First-principles data

## orthorhombic Hf$_2$Zr$_2$NbC$_3$N$_2$ (Imm2, No. 44), ε$_{biax}$ = -4.5% in the (100) plane, all other strains zero
DFT-PBEsol results
mean density of states in a window of roughly ±0.2 eV centred on E$_F$: 0.243 states/eV per atom
E$_{strain}$: 113.0 meV per atom
avg. in-plane stress (+ = tension): -37.53 GPa

## hexagonal SnWTe$_4$ (P-6m2, No. 187)
rev-vdW-DF2 results
cell volume per atom: 28.3 Å3/atom

## tetragonal Ni$_3$In$_4$ (I4/mmm, No. 139)
PET-OMat-S (machine-learned potential) results
cell volume per atom: 17.1 Å3/atom

## orthorhombic Ca$_2$CdSb (Amm2, No. 38)
DFT (LDA) results
polycrystalline shear wave velocity: 2.437 km/s
elastic Debye temperature θ$_D$: 265.4 K

## Zr2Rh4AlBi (R-3m)
DFT-PBEsol results
mean density of states in a window of roughly ±0.2 eV centred on E$_F$: 0.404 states/eV per atom

## TaSnS2Se2 (P3m1), -2.4% biaxial strain in the (0001) plane, other dimensions held
optB88-vdW results
mean density of states in a window of roughly ±0.2 eV centred on E$_F$: 0.343 states/eV per atom
avg. in-plane stress (+ = tension): -4.311 GPa

## cubic PbVO$_3$
DFT-PBE results
remark: doubtful
magnetization M: 0.07 Bohr magnetons per atom

## tetragonal PbTiO3 (P4mm)
DFT-PBE results
cell volume per atom: 14.0 Å3/atom
expt.: volume 12.62 Å³/atom (298 K, diffraction)